Calculated properties

PET-MAD-S 1.6 (machine-learned potential) gives CuAu-I ordered In0.5Ga0.5As (remark: without LO-TO splitting) a maximum zone-center phonon frequency (no LO-TO splitting) of 240 1/cm.
MACE-MPA-0 (machine-learned potential) gives cubic Ba2OsAlO6 (Fm-3m) (remark: not the ground state; without LO-TO splitting) a maximum zone-center phonon frequency (no LO-TO splitting) of 692 1/cm.
PBEsol predicts that tetragonal Cd2ZnS2Se (I-4m2) (+0.5% biaxial strain in the (001) plane) (remark: without LO-TO splitting) has a maximum zone-center phonon frequency (no LO-TO splitting) of 291 1/cm.
PBE+D3(BJ) predicts that rhombohedral CaGa2As2 (R-3m) (remark: without LO-TO splitting) has a maximum zone-center phonon frequency (no LO-TO splitting) of 281 1/cm.
rVV10 predicts that trigonal ordered In0.25Ga0.75S (P3m1) (remark: without LO-TO splitting) has a maximum zone-center phonon frequency (no LO-TO splitting) of 331 1/cm.
PET-MAD-S 1.6 (machine-learned potential) predicts that Hf6CN5 (P-3m1) (remark: without LO-TO splitting) has a maximum zone-center phonon frequency (no LO-TO splitting) of 595 1/cm.
PBE predicts that WMo (Cmmm) (+0.75% biaxial strain in the (010) plane) (remark: without LO-TO splitting) has a maximum zone-center phonon frequency (no LO-TO splitting) of 238 1/cm.
PBEsol predicts that rhombohedral ScGaO3 (R3c) (remark: without LO-TO splitting) has a maximum zone-center phonon frequency (no LO-TO splitting) of 643 1/cm.
CHGNet 0.3.0 (machine-learned potential) predicts that orthorhombic K2Se3 (potassium triselenide) (Cmc21) (remark: doubtful: it relaxed to a cell whose proportions differ from the given one's by over 8%; without LO-TO splitting) has a maximum zone-center phonon frequency (no LO-TO splitting) of 180 1/cm.
LDA predicts that rhombohedral SrSi2 (strontium disilicide) (R-3m) (remark: without LO-TO splitting) has a maximum zone-center phonon frequency (no LO-TO splitting) of 442 1/cm.
PET-OMat-S (machine-learned potential) predicts that tetragonal VNbO4 (P-4m2) (remark: without LO-TO splitting) has a maximum zone-center phonon frequency (no LO-TO splitting) of 652 1/cm.
SevenNet-0 (machine-learned potential) gives trigonal K2AgF3 (P-3m1) (remark: without LO-TO splitting) a maximum zone-center phonon frequency (no LO-TO splitting) of 248 1/cm.
PBE predicts that antifluorite diiridium phosphide (remark: without LO-TO splitting) has a maximum zone-center phonon frequency (no LO-TO splitting) of 316 1/cm.
r²SCAN gives half-Heusler titanium cobalt antimonide (-2.4% uniaxial strain along [110]) (remark: without LO-TO splitting) a maximum zone-center phonon frequency (no LO-TO splitting) of 273 1/cm. When unstrained TiCoSb (half-Heusler, F-43m) is measured, the highest zone-centre phonon is 264 cm⁻¹ (300 K, Raman spectroscopy).
PBE predicts that CsTlIF2 (Imm2) (remark: without LO-TO splitting) has a maximum zone-center phonon frequency (no LO-TO splitting) of 324 1/cm.
MACE-MPA-0 (machine-learned potential) predicts that Ga2AlBSb4 (Cm) (remark: without LO-TO splitting) has a maximum zone-center phonon frequency (no LO-TO splitting) of 421 1/cm.
PBEsol predicts that rhombohedral BiAlS3 (R3c) (remark: without LO-TO splitting) has a maximum zone-center phonon frequency (no LO-TO splitting) of 345 1/cm.
SevenNet-0 (machine-learned potential) predicts that rhombohedral ScGa2AlO6 (R3) (remark: without LO-TO splitting) has a maximum zone-center phonon frequency (no LO-TO splitting) of 661 1/cm.
PET-OMAD-S (machine-learned potential) gives trigonal Al2Ru (P-3m1) (remark: without LO-TO splitting) a maximum zone-center phonon frequency (no LO-TO splitting) of 359 1/cm.
PBE gives rhombohedral ordered AlP0.75As0.25 (R3m) (+3% shear strain between [0001] and [11-20]) (remark: without LO-TO splitting) a maximum zone-center phonon frequency (no LO-TO splitting) of 447 1/cm.
r²SCAN gives orthorhombic CdZnSnO4 (Pmma) (remark: without LO-TO splitting) a maximum zone-center phonon frequency (no LO-TO splitting) of 697 1/cm.
SevenNet-l3i5 (machine-learned potential) gives anti-Ruddlesden-Popper Sr4Sb2O (I4/mmm) (remark: without LO-TO splitting) a maximum zone-center phonon frequency (no LO-TO splitting) of 288 1/cm.
PET-OMat-S (machine-learned potential) gives monoclinic ordered AlP0.5As0.5 (Cm) (remark: without LO-TO splitting) a maximum zone-center phonon frequency (no LO-TO splitting) of 421 1/cm.
SevenNet-l3i5 (machine-learned potential) predicts that orthorhombic ZrV3Si8 (C222) (remark: without LO-TO splitting) has a maximum zone-center phonon frequency (no LO-TO splitting) of 463 1/cm.